Calculated properties

the orthorhombic Hf3 Se4(201) surface in Cmmm, #65 was studied in r2SCAN (remark: perhaps lowered by a distortion), where its surface energy equals 0.48 J/m².

Within r2SCAN+rVV10, CdSbP in C2 is found to have a formation energy of -0.05 eV per atom.

Within r2SCAN+rVV10, pyrite-type SiN2 is found to have a bulk modulus of 355 GPa. When SiN2 (Pa-3) is measured, the bulk modulus is 354 GPa.

monoclinic Ca1 Co1 Si2 in P2_1/m, #11 was studied in r2SCAN, where its density equals 3.93 g/cm³, its energy above competing phases equals 17 meV/atom, its cohesive energy equals 4.56 eV/atom and its states at Fermi level equals 0.31 per eV per atom.

Within r2SCAN, the (013) surface of TaFeGe in Pnma is found to have a surface energy of 2.06 J/m².

The (10-10) surface of GdHg3 in P63/mmc was studied in r2SCAN, where its work function equals 3.89 eV.

Within r2SCAN, MnRuSn4 in I422 is found to have a formation energy of -0.07 eV per atom.

Within r2SCAN, tetragonal Ag1 Li1 O1 in I4/mmm, #139 is found to have a volume of 13.2 Å³ per atom.

rhombohedral Co8 Fe3 Ga4 Sc1 in R-3m, #166 was studied in r2SCAN, where its shear modulus equals 93 GPa and its Young's modulus equals 238 GPa.

Within r2SCAN, the tetragonal Ni1 Rh3(111) surface in I4/mmm, #139 is found to have a surface energy of 2.38 J/m².

Within r2SCAN, the orthorhombic B2 Fe1 Mn1(102) surface in Pmc2_1, #26 is found to have a surface energy of 2.17 J/m².

Within HSE06, monoclinic Mn2 O8 Ti3 in C2/m, #12 is found to have a Young's modulus in HSE06 of 104 GPa, a shear modulus in HSE06 of 38 GPa and a bulk modulus of 157.5 GPa.

Within r2SCAN+rVV10, the (001) surface of BaTeS3 in Pnma is found to have a surface energy of 0.41 J/m².

Within r2SCAN, trigonal Ag2 Cl3 Li1 in P-3m1, #164 is found to have a shear modulus of 11 GPa and a Young's modulus of 30 GPa.

CuMnO2 in C2/m was studied in r2SCAN+DMFT at 600 K, paramagnetic, where its largest instantaneous local moment along one axis by DMFT equals 3.96 μB, its paramagnet's largest lasting local moment along one axis by DMFT equals 3.90 μB and its gap of the paramagnet by DMFT equals 1.6 eV.

Within r2SCAN, Rb7O3F in Cmcm is found to have a magnetic moment of 0.00 μB per atom.